Simulation summary

With revPBE+D3(BJ), we obtain for indium(I) oxide [Pn-3m] an average volume per atom of 22.0 Å³/atom.
Calculations on ordered Ga0.5Al1.5O3 [R3] (+2.4% equibiaxial strain in (0001)) with r2SCAN yield a harmonic average of the effective mass of holes over crystal directions of 1.011 m₀.
With PBE, we obtain for YSc6InN8 [C2/m] (under uniaxial strain of +1.6% in the [001] direction) a maximum distance from N to its first-shell neighbors of 2.383 angstrom and a mean lateral strain ε_lat of -0.401 %.
Calculations on CoCuGeSi [Pmc21] (under uniaxial strain of -2.4% in the [010] direction) with AM05 yield a DOS within ~0.2 eV of EF of 0.295 states/eV per atom, an E_strain of 3.054 meV per atom and a uniaxial normal stress (compression negative) of -2.925 GPa.
With r2SCAN, we obtain for LaOs4Sb12 [Im-3] a computed electronic band gap of 0.00 eV. In the lab, it shows a band gap of 0 eV (filled skutterudite, a metal, no gap).
Calculations on stannic oxide [Fd-3m] with PBEsol yield an average volume per atom of 28.8 Å³/atom. As measured, SnO2 (P42/mnm) has a volume of 11.92 Å³/atom (diffraction).
Calculations on ordered MoS0.75Se1.25 [P3m1] with GFN1-xTB (tight binding) (remark: doubtful: it relaxed to a cell whose proportions differ from the given one's by over 8%) yield an average volume per atom of 19.3 Å³/atom.
Calculations on TaNbC2 [P-6m2] with PET-OMat-S (machine-learned potential) yield a frequency of the lowest Γ-point optical mode (negative values denote imaginary frequencies) of 183.5 cm^-1.
With mBJ, we obtain for sodium bismuth disulfide [R-3m] a computed Eg^dir of 2.421 eV. Measurements on NaBiS2 (alloy, Fm-3m) find a band gap of 1.4 eV (nanostructure, optical absorption).
Calculations on CaSnCl4 [P4/nmm] with HSE06@PBE yield a computed electronic band gap of 3.78 eV.
Calculations on Al4P3As [Amm2] with GFN1-xTB (tight binding) yield an average volume per atom of 21.4 Å³/atom.
With PBEsol, we obtain for NiAs-type chromium(II) telluride [P63/mmc] (under uniaxial strain of +1% in the [11-20] direction) a net spin moment of 1.70 μB/atom. Measurements on unstrained CrTe (hexagonal pyrrhotite structure, P63/mmc) find a saturation moment per atom of 1.2 μB (0 K).
Calculations on Cs3LaBr6 [Fm-3m] with SevenNet-l3i5 (machine-learned potential) yield an average volume per atom of 51.4 Å³/atom.
With WC, we obtain for Ti2AlSn [P63/mmc] a DOS within ~0.2 eV of EF of 0.879 states/eV per atom.
With PBE+U, we obtain for Na2VMn2O7 [P-1] a length of lattice vector a of 6.763 angstrom, a b-axis length of 6.918 angstrom and a c-axis length of 7.779 angstrom.
With PET-OMAD-S (machine-learned potential), we obtain for Mg3N2O8 [P21/c] (-1% uniaxial strain along [001]) an E_strain of 0.336 meV per atom and a uniaxial normal stress (compression negative) of -1.052 GPa.
With PBE, we obtain for ScTiN2 [Pmmn] an average volume per atom of 10.5 Å³/atom.
Calculations on ZnCoTe2 [Pmmm] with PBE (remark: doubtful: it includes the strain energy of another functional's geometry) yield a formation energy of 0.16 eV per atom.
With PET-MAD-S 1.6 (machine-learned potential), we obtain for AgBaGaF6 [P312] a Voigt–Reuss–Hill shear modulus of 10.43 GPa, a Young's modulus (Voigt–Reuss–Hill average) of 29.41 GPa, a stiffness matrix element C11 of 78.38 GPa, a stiffness matrix element C12 of 69.34 GPa, a stiffness matrix element C13 of 42.43 GPa and a stiffness matrix element C33 of 55.75 GPa.
Calculations on scandium(III) oxide [C2/m] with rigid-ion Morse (force field) yield an energy difference ΔE with respect to the Pna21 phase of 8.20 meV per atom.
With PET-OMat-S (machine-learned potential), we obtain for K2BaGeO4 [I-4] (external pressure of 6 GPa) an average volume per atom of 17.8 Å³/atom.
Calculations on wurtzite aluminium antimonide (under uniaxial strain of -1.5% in the [0001] direction) with RPBE+D3 yield an average volume per atom of 29.4 Å³/atom. In the lab, unstrained AlSb (F-43m) shows a volume of 28.86 Å³/atom (diffraction).
With PBE, we obtain for PbSnO3 [Pm-3m] (on the lattice of PbTiO3) a computed Eg^dir of 2.996 eV. In experiments on unstrained PbSnO3 (Fd-3m), the band gap is 2.8 eV (powder, UV-vis diffuse reflectance).
With rSCAN, we obtain for Pb3CdSe4 [C2/m] (+3% (100) biaxial strain, out-of-plane dimension fixed) an electron band mass of 0.21 m₀.